{"compound": "Sr2Ca2AsBiO", "space_group": "I4mm, #107", "system": "biaxial ε_∥ = -3%, (110) plane", "method": "r2SCAN meta-GGA", "volume [Å³ per atom]": 25.6}
{"compound": "Hf2Ni3CuGa2", "space_group": "P3m1", "system": "+1.5% uniaxial strain along [0001]", "method": "GGA-PBEsol", "volume [Å³ per atom]": 14.2}
{"compound": "SiBr4 (silicon tetrabromide)", "space_group": "I-43m, #217", "experiment": "SiBr4 (P21/c): volume = 33.91 Å³/atom (147 K, diffraction)", "method": "rev-vdW-DF2", "remark": "doubtful: two programs disagree under rev-vdW-DF2", "volume [Å³ per atom]": 38.0}
{"compound": "W2TiVO8", "space_group": "Cmmm", "method": "GGA-PBEsol", "remark": "not the ground state; doubtful", "volume [Å³ per atom]": 10.6}
{"compound": "zirconium selenide Zr3Se2", "space_group": "I4/mmm, #139", "system": "pressurized to 3 GPa", "method": "HSE06+D3(BJ)", "volume [Å³ per atom]": 19.5}
{"compound": "potassium gold copper telluride K2AuCuTe2", "space_group": "C2/m, #12", "method": "PET-OMat-S (machine-learned potential)", "volume [Å³ per atom]": 37.3}
{"compound": "lithium silver gold phosphide Li2AgAuP4", "space_group": "P1, #1", "method": "vdW-DF2", "volume [Å³ per atom]": 20.0}
{"compound": "Fe-Pt-Ni compound Fe2PtNi9", "space_group": "Cmmm, #65", "system": "-1.5% axial strain in the [001] direction", "method": "EAM (force field)", "volume [Å³ per atom]": 11.1}